Q: What does PBE give for TiTaGe$_4$ (space group F222) ((100) biaxial strain, ε = +0.5%)?
A: The a-axis length is 5.048 angstrom, the unit-cell parameter b is 8.742 angstrom, the lattice constant c is 8.921 angstrom, the mass density is 8.761 g cm⁻³, the ⟨d$_{NN}$⟩ is 2.657 angstrom and the shortest Ta–neighbor distance in the first coordination shell is 2.678 angstrom.

Task: estimate the optB88-vdW result for Ga$_2$NP (space group P$\bar{6}$m2) (remark: doubtful).
Answer: density of states within about 0.2 eV of the Fermi energy 0.093 states/eV per atom

Task: estimate the r²SCAN result for Sb (space group Pm$\bar{3}$m) (remark: doubtful).
Answer: density of states within about 0.2 eV of the Fermi energy 0.460 states/eV per atom

Task: estimate the HSE06@PBE result for In$_5$S$_5$Cl (space group P2$_1$/m) ((001) biaxial strain, ε = +0.75%).
Answer: calculated bandgap energy 1.87 eV

Task: estimate the PBEsol result for Ti$_3$NbCo$_8$ (space group R3m) ((11$\bar{2}$0) biaxial strain, ε = -3%).
Answer: calculated bandgap energy 0.00 eV

Q: What does r²SCAN give for CaPbHf$_2$O$_6$ (space group Amm2)?
A: The reciprocal of the direction-averaged inverse hole effective mass is 0.657 m0.

Q: What does GFN1-xTB (tight binding) give for MoSSe (space group P$\bar{6}$m2) (remark: doubtful: it relaxed to a cell whose proportions differ from the given one's by over 8%)?
A: The electron effective mass is 0.81 m0.

Task: estimate the PET-OMAD-S (machine-learned potential) result for PbGeSi$_{14}$ (space group P$\bar{4}$2m) (remark: without LO-TO splitting).
Answer: highest-frequency Γ mode without LO–TO splitting 486 cm^-1

Task: estimate the PBE0@PBE result for cubic ZrO$_2$.
Answer: calculated bandgap energy 6.03 eV
As measured, it has a band gap of 5.8 eV (cubic fluorite, indirect).

Task: estimate the PBE0 result for Ba$_3$ZrTi$_2$O$_9$ (space group P4mm) (+1% strain applied along the [001] axis).
Answer: calculated bandgap energy 4.00 eV

Q: What does EAM (force field) give for W$_3$Re (space group P2/m) ((001) biaxial strain, ε = +1%)?
A: The strain energy is 6.417 meV per atom and the mean in-plane normal stress in the tension-positive convention is 6.453 GPa.

Task: estimate the revTPSS result for NaLiS$_2$ (space group P6$_3$/mmc) ((0001) biaxial strain, ε = +3%).
Answer: volume per atom 20.5 Å3/atom

Q: What does r²SCAN give for KBaMnO$_3$ (space group Cmce)?
A: The highest spin moment of any atom is 3.630 Bohr magnetons.

Q: What does HSE06@PBE give for Ge$_2$STe (space group Cm) ((100) plane strained biaxially by -3%, remaining dimensions unchanged) (remark: doubtful: the step to a band edge, which was taken from another method's bands, may not hold here)?
A: The calculated bandgap energy is 0.35 eV.

Task: estimate the r²SCAN result for RuCu$_3$ (space group R$\bar{3}$m) (remark: doubtful: it includes the strain energy of another functional's geometry).
Answer: heat of formation 0.17 eV atom⁻¹

Q: What does SevenNet-l3i5 (machine-learned potential) give for Ge$_4$S$_3$Se (space group C2/m) (remark: without LO-TO splitting)?
A: The highest-frequency Γ mode without LO–TO splitting is 237 cm^-1.

Q: What does r²SCAN give for a free-standing 2D crystal of WSeTe (remark: doubtful: it includes the strain energy of another functional's geometry)?
A: The heat of formation is -0.28 eV atom⁻¹.

Q: What does LDA give for NiTiSb (space group F$\bar{4}$3m)?
A: The calculated bandgap energy is 0.00 eV.

Task: estimate the WC result for Ti2GeSi3 (space group C222).
Answer: density of states within about 0.4 eV of the Fermi energy 0.370 states/eV per atom

Task: estimate the PBE+D3(BJ) result for Sb$_4$SeTe$_5$ (space group P1) (remark: doubtful: it relaxed to a cell whose proportions differ from the given one's by over 8%).
Answer: heat of formation -0.14 eV atom⁻¹

Task: estimate the PET-OMat-S (machine-learned potential) result for MoCoGe (space group P$\bar{6}$2m).
Answer: volume per atom 13.5 Å3/atom

Q: What does PBEsol give for HfZrO$_4$ (space group Pc) (at p = 4 GPa)?
A: The electron effective mass is 1.34 m0.

Q: What does GFN1-xTB (tight binding) give for B31 NiSi ((100) biaxial strain, ε = -1%) (remark: doubtful: it relaxed to a cell whose proportions differ from the given one's by over 8%)?
A: The volume per atom is 13.8 Å3/atom.
When unstrained NiSi (Pnma) is measured, the volume is 12.15 Å³/atom (diffraction).

Task: estimate the LDA result for Ti$_3$Ta$_2$Nb$_3$C$_4$ (space group P3m1) ((0001) biaxial strain, ε = +3.6%).
Answer: calculated bandgap energy 0.00 eV